DFT results

Q: What does DFT (LDA) give for the antifluorite lithium oxide (111) surface (thickness t = 10.6 Å)?
A: The electron affinity is 1.01 eV.

Task: estimate the DFT-PBE result for a (110) slab of vacancy-ordered double perovskite cesium hexachloroplumbate(IV) (thickness t = 3.8 Å).
Answer: electron affinity 5.29 eV

Task: estimate the HSE06@PBE result for the (001) surface of CsGaS2-mC16 (C2/c) (13.8 Å film).
Answer: electron affinity 2.32 eV

Experiment gives AlN (P63mc) an electron affinity of 1.9 eV.
Q: What does DFT-HSE06 give for the (110) surface of AlN (F-43m) (15.5 Å film)?
A: The electron affinity is 2.45 eV.

Task: estimate the DFT-PBE result for the zinc tungstate (001) surface (P2/c, monoclinic) (thickness t = 5.0 Å).
Answer: electron affinity 3.98 eV

In experiments on Cu2O (cuprite, Pn-3m), the electron affinity is 3.1 eV (300 K, approximate).
Q: What does vdW-DF-C09 give for the (111) surface of Cu2O (Pn-3m) (10.0 Å film)?
A: The electron affinity is 4.42 eV.

Task: estimate the DFT-HSE06 result for the SnGeTe2 (010) surface (Cm, monoclinic) (thickness t = 6.5 Å).
Answer: electron affinity 4.11 eV

Task: estimate the r2SCAN+D3(BJ) result for a two-dimensional crystal of Bi2Sb2S3Te3 (Cm, monoclinic) (2-layer-thick film) (remark: doubtful).
Answer: electron affinity 5.31 eV

Q: What does DFT-r2SCAN give for the PbSn4SeTe4 (110) surface (I4mm, tetragonal) (thickness t = 9.6 Å)?
A: The electron affinity is 3.81 eV.

Task: estimate the DFT-r2SCAN result for the (11-20) surface of Ga2CO (P3m1) (5.0 Å film).
Answer: electron affinity 5.12 eV

When BN (cubic, F-43m) is measured, the electron affinity is -0.3 eV.
Q: What does PBE0@PBE give for the c-boron nitride (110) surface (thickness t = 7.6 Å)?
A: The electron affinity is 3.25 eV.

Task: estimate the DFT-PBEsol result for a two-dimensional crystal of In2TeS.
Answer: electron affinity 3.66 eV

Task: estimate the DFT-PBEsol result for the zinc germanium nitride (11-20) surface (R3m, rhombohedral) (thickness t = 8.1 Å).
Answer: electron affinity 5.16 eV

Task: estimate the DFT-PBEsol result for the Hg2SSe (11-20) surface (P3m1, trigonal) (thickness t = 4.3 Å).
Answer: electron affinity 4.08 eV

Task: estimate the DFT-PBEsol result for the SrBi2O6 (11-20) surface (P-31m, trigonal) (thickness t = 5.6 Å).
Answer: electron affinity 6.16 eV

Q: What does DFT-PBE give for the (001) surface of InI (Cmcm) (9.4 Å film)?
A: The electron affinity is 3.41 eV.

Q: What does PBEsol+D3 give for a sheet of Zn2NCl (P3m1) (1 layer) (remark: doubtful)?
A: The electron affinity is 3.57 eV.

Task: estimate the r2SCAN+D3(BJ) result for a two-dimensional crystal of HfSn2SSe5 (Cm, monoclinic) (2-layer-thick film).
Answer: electron affinity 5.55 eV

Q: What does PBE0@PBE give for a two-dimensional crystal of 1T-hafnium disulfide (P-3m1, trigonal) (3-layer-thick film)?
A: The electron affinity is 4.53 eV.

Q: What does DFT-PBEsol give for the HZO (010) surface (Pmmn, orthorhombic) (thickness t = 5.4 Å)?
A: The electron affinity is 2.35 eV.

As measured, GeSe (Pnma) has an electron affinity of 4.27 eV (ionisation energy less the band gap).
Q: What does rev-vdW-DF2 give for a two-dimensional crystal of orthorhombic germanium selenide (4-layer-thick film)?
A: The electron affinity is 3.89 eV.

Task: estimate the PBE+D3(BJ) result for the In2AlSb3 (100) surface (I-4m2, tetragonal) (thickness t = 4.5 Å).
Answer: electron affinity 3.53 eV

Q: What does HSE06@PBE give for a two-dimensional crystal of In2SeS (P3m1, trigonal) (2-layer-thick film)?
A: The electron affinity is 4.25 eV.

Measurements on PbSe (Fm-3m) find an electron affinity of 4.2 eV.
Task: estimate the DFT-r2SCAN result for the rock-salt lead selenide (001) surface (thickness t = 15.6 Å).
Answer: electron affinity 3.59 eV

Task: estimate the DFT-PBE result for the InGaPSb (11-20) surface (R3m, rhombohedral) (thickness t = 6.4 Å).
Answer: electron affinity 4.65 eV

Measurements on SiO2 (amorphous) find an electron affinity of 0.9 eV (300 K, approximate).
Q: What does HSE06@PBE give for the α-cristobalite silica (001) surface (thickness t = 8.8 Å)?
A: The electron affinity is 3.92 eV.

Task: estimate the r2SCAN+rVV10 result for a two-dimensional crystal of Mo2S3Te (P21/m, monoclinic) (1L) (remark: doubtful).
Answer: electron affinity 3.59 eV

Task: estimate the DFT-r2SCAN result for the cubic double perovskite BYNO (110) surface (thickness t = 11.9 Å).
Answer: electron affinity 2.46 eV

Q: What does DFT-PBE give for the InGa4Sb5 (11-20) surface (R3m, rhombohedral) (thickness t = 6.7 Å)?
A: The electron affinity is 4.42 eV.

Q: What does r2SCAN+D3(BJ) give for a sheet of AsSbSe2Te (R3m) (2 layers) (remark: doubtful)?
A: The electron affinity is 4.76 eV.

Task: estimate the DFT (LDA) result for a two-dimensional crystal of Bi3SbTe6 (Cm, monoclinic) (2-layer-thick film).
Answer: electron affinity 4.67 eV

Q: What does PBE0@PBE give for a two-dimensional crystal of monoclinic gallium telluride (1L)?
A: The electron affinity is 2.94 eV.